Calculated properties

PBE0 predicts that PbGeP2 (space group #156) has a calculated band gap of 1.4 eV. DFT-LDA predicts that RbPbI2Br (space group #47) (at 2 GPa) has a longest distance from Rb to its first shell of neighbours of 4.130 Å and a change in volume of -8.274 %. GGA-PBEsol predicts that MgNiZn (space group #74) has a density of states within about 0.2 eV of the Fermi level of 0.435 states/eV per atom. HSE gives CuCrO2 (space group #12) a largest spin moment on one atom of 2.842 μB. In the lab, CuCrO2 (R-3m) shows an ordered moment of 2.8 μB (for Cr, give or take 0.2, the largest moment of an elliptical helix, at 5 K, by neutron diffraction, on a single crystal). WC predicts that hcp Ru (-2.4% biaxial strain in the (11-20) plane) has a lowest optical phonon at the zone centre (negative if imaginary) of 213.0 cm⁻¹. r²SCAN predicts that Ga2PAs (space group P3m1) has a shear modulus (Hill average) of 52.47 GPa, a Young's modulus (Hill average) of 129.1 GPa, an elastic constant C11 of 158.2 GPa, an elastic constant C12 of 45.06 GPa and an elastic constant C13 of 35.40 GPa. r²SCAN gives MnFe3B4 (space group Pm) (+2% biaxial strain in the (001) plane, other dimensions held) a net magnetic moment of 1.0 μB/atom. rigid-ion Morse (force field) gives SnSi3O8 (space group C2) (-2.4% biaxial strain in the (001) plane) a volume of 14 Å³/atom. GGA-PBE gives Mn3Zn9Si (space group #194) a net magnetic moment of 0.6 μB/atom. HSE06@PBE gives berndtite (SnS2) (space group #164) (-2.4% biaxial strain in the (0001) plane, other dimensions held) a calculated band gap of 2.1 eV. In the lab, unstrained SnS2 (P-3m1) shows a band gap of 2.28 eV (single crystal, 300 K, indirect, XPS and IPES). GGA-PBE predicts that Ba2TiSnO6 (space group #225) has a Poisson's ratio (Hill average) of 0.238, a longitudinal speed of sound in a polycrystal of 6.505 km/s, a transverse speed of sound in a polycrystal of 3.815 km/s and an elastic Debye temperature of 525.4 K. PBE+U predicts that Co3TeO6 (space group #2) has a net magnetic moment of 0.0 μB/atom. GGA-PBEsol gives Ga3As2Sb (space group #156) (on the lattice of In3As2Sb) a mean distance to the nearest neighbour of 2.643 Å and a mean distance from the Ga site to its 4 nearest neighbours of 2.694 Å. PET-OMat-S (machine-learned potential) predicts that CoAs6Te2 (space group #189) has a formation energy of 0.3 eV/atom. HSE06@PBE predicts that vacancy-ordered double perovskite Cs2SnCl6 has a calculated band gap of 4.0 eV. Measurements on Cs2SnCl6 (Fm-3m) find an optical gap of 4.66 eV (diffuse reflectance). PBEsol+D3(BJ) gives Na2HCl (space group #166) (+1% biaxial strain in the (10-10) plane) a volume of 18 Å³/atom.